Simulation summary

We ran HSE06 on PrNiSi (P4/nmm) and found that its calculated electronic band gap is 0.00 eV. We ran EAM (force field) on TiTa7 (P4/mmm) and found that its cell volume per atom is 18.0 A^3/atom. We ran r2SCAN on Au1 Hg4 (#87) (remark: doubtful) and found that its lattice constant a is 6.549 Å. We ran PBEsol on Hg1 Mg3 Se8 Zn4 (#156) (-1% biaxial strain in the (0001) plane) and found that its cell volume per atom is 24.3 A^3/atom. We ran B3LYP on Au2 F12 Mg1 (#115) and found that its calculated lowest direct bandgap is 3.542 eV. In experiments on Ba3MgTa2O9 (P-3m1) at ambient pressure, the volume is 13.65 Å³/atom (diffraction). We ran r2SCAN on Ba3MgTa2O9 (P-3m1) (at 3 GPa) and found that its cell volume per atom is 13.4 A^3/atom. We ran HLE17 on C8 O4 S2 (#58) (on the lattice of C8O4Se2) (remark: doubtful) and found that its me* is 4.32 mₑ. We ran r2SCAN+rVV10 on ZrHf4Co (P4/mmm) and found that its cell volume per atom is 19.8 A^3/atom. As measured, unstrained Ba3SnO (Pm-3m) has a volume of 32.34 Å³/atom (diffraction). We ran PBEsol on antiperovskite Ba3SnO (Pm-3m) (-1.5% biaxial strain in the (001) plane) and found that its cell volume per atom is 30.7 A^3/atom. When Ba5Ga5Ge (P-6m2) is calculated with PET-OMAD-S (machine-learned potential), the lowest q = 0 optical phonon frequency ν_opt (minus sign if imaginary) is 42.53 cm⁻¹. When F3 H1 Li4 (#221) (-0.75% uniaxial strain along [111]) is calculated with r2SCAN, the calculated electronic band gap is 8.11 eV. We ran HSE06 on HgZn2Te3 (Cm) (Cm order) and found that its cell volume per atom is 31.0 A^3/atom. We ran GLLB-SC on F6 Ga1 K2 Li1 (#225) (at 10 GPa) and found that its me* is 0.86 mₑ. When Br6 Fe1 Na1 Rb2 (#225) is calculated with PBEsol (remark: not the ground state), the shear modulus (VRH average) is 8.65 GPa, the Hill-averaged Young's modulus is 22.66 GPa, the C44 is 6.58 GPa, the maximum spin magnetic moment on a single atom is 3.769 μ_B, the ν_VRH is 0.309 and the polycrystalline longitudinal sound velocity is 2.823 km s⁻¹. We ran PBEsol on Ag7Tl (Fm-3m) and found that its ΔEf is 0.04 eV atom⁻¹. We ran mTASK on BaLa2PdO5 (P4/mbm) and found that its reflectivity R(λ = 589 nm) is 13.88 %, its refractive index at a wavelength of 589 nm is 2.188, its extinction coefficient κ (λ = 589 nm) is 0.000, its refractive index at a wavelength of 193 nm is 2.224 and its extinction coefficient κ (λ = 193 nm) is 1.226. When Fe1 Ir4 Ni2 Pd1 (#6) is calculated with PBEsol, the magnetic moment is 0.39 μB/atom. We ran PBEsol on stannite-type copper manganese tin sulfide (-0.5% uniaxial strain along [001]) and found that its cell volume per atom is 19.6 A^3/atom. We ran PET-MAD-S 1.6 (machine-learned potential) on A15 Nb3Al (Pm-3n) (-1% uniaxial strain along [001]) and found that its cell volume per atom is 17.5 A^3/atom. When La2 Ni1 Pd1 Pt8 (#191) (+1% biaxial strain in the (10-10) plane) is calculated with PBEsol, the calculated electronic band gap is 0.00 eV. When Al3 Ni1 W2 (#166) is calculated with EAM (force field) (remark: doubtful: it relaxed to a cell whose proportions differ from the given one's by over 8%), the B0 is 176 GPa. We ran r2SCAN on Ni1 Sb2 U1 (#129) (remark: not the ground state) and found that its density of states N(E) averaged over approximately EF ± 0.2 eV is 0.711 states/eV per atom, its DOS spin polarization near EF is 37.10 % and its maximum spin magnetic moment on a single atom is 2.408 μ_B. When C4H7BrINTe2 (Cc) is calculated with r2SCAN, the ΔEf is -0.08 eV atom⁻¹. We ran r2SCAN on Hg1 Pb1 Se1 Te1 (#10) and found that its crystallographic density Dx is 8.681 g/cm3, its average nearest-neighbour interatomic distance is 2.911 Å, its lattice constant a is 7.383 Å, its cell parameter along the b axis is 4.433 Å, its c-axis lattice parameter is 7.496 Å and its ∠(a, c) of the conventional cell is 106.7 degrees. As measured, PuSb (Fm-3m) has a volume of 30.39 Å³/atom (diffraction). We ran PBEsol on CsCl-type plutonium antimonide and found that its cell volume per atom is 25.4 A^3/atom. We ran BEEF-vdW on Al1 Ni2 (#140) and found that its ΔEf is -0.24 eV atom⁻¹. When Al1 Cu6 Ti5 (#71) is calculated with HSE06, the density of states N(E) averaged over approximately EF ± 0.4 eV is 0.454 states/eV per atom, the DOS spin polarization near EF is -3.21 % and the maximum spin magnetic moment on a single atom is 1.121 μ_B. When InScB2N4 (I-42m) is calculated with MACE-MPA-0 (machine-learned potential), the shear modulus (VRH average) is 61.89 GPa, the Hill-averaged Young's modulus is 169.8 GPa, the C11 is 301.9 GPa, the C12 is 179.2 GPa, the C13 is 161.6 GPa and the C33 is 386.5 GPa. We ran r2SCAN+D3(BJ) on C18H10Cl2O2Se2 (P-1) (remark: doubtful) and found that its me* is 5.75 mₑ. When Mg2ZrCu4Ge (P4/mmm) is calculated with PBEsol (remark: without LO-TO splitting), the highest-frequency Γ mode without LO–TO splitting is 315 cm⁻¹. We ran LDA on Cr1 Ir5 Sc6 (#71) (at 6 GPa) and found that its magnetic moment is 0.22 μB/atom. When O8 S2 Sc1 Tl1 (#164) is calculated with MACE-MPA-0 (machine-learned potential), the ΔEf is -2.03 eV atom⁻¹.